{"formula": "trigonal Ga2Al2P3As", "sg": "P3m1", "xc": "DFT-PBEsol", "V/N [Å³/atom]": 20.9}
{"formula": "orthorhombic Nb2MoCN2", "sg": "Amm2", "xc": "TM", "V/N [Å³/atom]": 10.7}
{"formula": "trigonal In4NAs3", "sg": "P3m1", "xc": "HISS", "V/N [Å³/atom]": 24.4}
{"formula": "rhombohedral MgAl4As4Se", "sg": "R3m", "xc": "PBEsol+D3(BJ)", "V/N [Å³/atom]": 23.1}
{"formula": "2-manganese tetraphosphide", "case": "under biaxial strain of +1% in the (010) plane", "expt.": "unstrained MnP4 (P-1): volume 14.61 Å³/atom (diffraction)", "xc": "DFT-r2SCAN", "V/N [Å³/atom]": 14.8}
{"formula": "AuPbTeF", "sg": "P4/nmm", "case": "at 6 GPa", "xc": "DFT-PBEsol", "V/N [Å³/atom]": 19.9}
{"formula": "hexagonal AuAlS2", "sg": "P63/mmc", "xc": "r2SCAN+D4", "V/N [Å³/atom]": 19.1}
{"formula": "orthorhombic distrontium cuprate", "sg": "Immm", "case": "under biaxial strain of +1% in the (010) plane", "expt.": "unstrained Sr2CuO3 (Immm): volume 14.54 Å³/atom (diffraction)", "xc": "DFT-HSE06", "V/N [Å³/atom]": 14.7}